Computed values

Measurements on LiVO3 (C2/c) find a band gap of 3.1 eV (powder, 295 K, diffuse reflectance). With HSE06, we obtain for lithium vanadium oxide (LiVO₃) in Pnma a calculated band gap of 4.6 eV.

Calculations on calcium scandium vanadium oxide (Ca₂ScVO₆) in P2₁/c with r²SCAN yield a density of 3.97 g/cm³, an energy above competing phases of 59 meV/atom and a cohesive energy of 6.23 eV/atom.